Computed values

Formula  Symmetry  System  Functional  Remark  Result  expt.
Sn2CdPbSe4  #12  +1.5% biaxial strain in the (010) plane  PET-OMat-S (machine-learned potential)  -  lowest Γ-point phonon frequency excluding acoustic modes (imaginary reported as negative) -37.78 1/cm  -
CuPdHfSi2  #119  -  BEEF-vdW  -  electronic density of states near the Fermi level (within about 0.2 eV) 0.278 states/eV per atom  -
HgZn3S3Se  R3m  -  r²SCAN  doubtful  isotropic average of the lattice thermal conductivity tensor at 300 K 3.642 W/(m K); lattice thermal conductivity κ_⊥ (normal to c) at 300 K 3.487 W/(m K); mean phonon thermal conductivity κ_ph at 300 K, excluding phonon-isotope scattering 3.748 W/(m K)  -
Li2H6SO3  Amm2  -  SevenNet-0+D3(BJ) (machine-learned potential)  -  maximum zone-centre vibrational frequency of the computational cell 3556 1/cm  -
GaTi6Sb  #200  -  LAK  -  calculated bandgap 0.00 eV  -
Ta2HfN  #129  at 2 GPa  r²SCAN+D3(BJ)  -  V/N 14.8 Å³/atom  -
NbRh2Cu  P4/mmm  -  MS2  -  electronic density of states near the Fermi level (within about 0.2 eV) 0.244 states/eV per atom; Fermi velocity averaged over the Fermi surface 4.992 10⁵ m/s  -
Ba2HfS2Se2  I4/mmm  +2.4% biaxial strain in the (001) plane, other dimensions held  r²SCAN  -  E(ε) − E(0) 14.87 meV atom⁻¹; mean biaxial stress (tension positive) 3.214 GPa  -
Cd2Hg2ZnSe5  R3m  -  r²SCAN  -  ΔH_f -0.56 eV atom⁻¹  -
Al3Rh2Nb  #123  -  PET-MAD-S 1.6 (machine-learned potential)  -  ΔH_f -0.88 eV atom⁻¹  -
Sn  Fmmm  -  BEEF-vdW  -  V/N 28.8 Å³/atom  Sn (I41/amd): volume = 27.06 Å³/atom (298 K, diffraction)
BaPtSb2  P2/m  on the lattice of BaPtAs2  HISS+SOC  -  electronic density of states near the Fermi level (within about 0.2 eV) 0.116 states/eV per atom  -
CoGa2Se4  I-42m  -1.5% biaxial strain in the (001) plane  HSE06  -  out-of-plane strain ε_⊥ for the (001) orientation 1.329 %  -
LaZnGa2  P4/mmm  -  PBEsol  -  V/N 21.1 Å³/atom  -
Al4P2AsSb  #156  -  PBEsol  -  lowest Γ-point phonon frequency excluding acoustic modes (imaginary reported as negative) 46.50 1/cm  -
Ni3Nb  #221  -  LDA  -  electronic density of states near the Fermi level (within about 0.2 eV) 1.961 states/eV per atom; Fermi velocity averaged over the Fermi surface 1.592 10⁵ m/s; largest on-site spin moment 0.000 Bohr magnetons  -
WBaO3  #221  -  HSE06  -  electronic density of states near the Fermi level (within about 0.2 eV) 0.287 states/eV per atom  -
PtMgLiSb  #216  -  r²SCAN  -  electronic density of states near the Fermi level (within about 0.2 eV) 0.089 states/eV per atom  -
AgTa8  #139  -  HSE03  -  V/N 18.0 Å³/atom  -
scheelite-type YVO4  I41/a  -  HSE06  -  calculated direct band gap 4.400 eV  YVO4 (I41/amd): band gap = 3.5 eV
NbYSi  #129  -  HSE06  doubtful: it includes the strain energy of another functional's geometry  ΔH_f -0.74 eV atom⁻¹  -
TiAgZnAl  F-43m  -  HSE06  -  electronic density of states near the Fermi level (within about 0.2 eV) 0.418 states/eV per atom; Fermi velocity averaged over the Fermi surface 4.262 10⁵ m/s; G_VRH 28.26 GPa; VRH Young's modulus 78.36 GPa; elastic tensor component C11 128.4 GPa; elastic tensor component C12 108.0 GPa  -
ilmenite-type calcium tin oxide  -  -1% biaxial strain in the (0001) plane  LDA  -  E(ε) − E(0) 2.520 meV atom⁻¹; mean biaxial stress (tension positive) -3.110 GPa  -
Ta2V2CN  P3m1  on the lattice of Ta2Nb2CN  HSE06  -  electronic density of states near the Fermi level (within about 0.2 eV) 0.419 states/eV per atom  -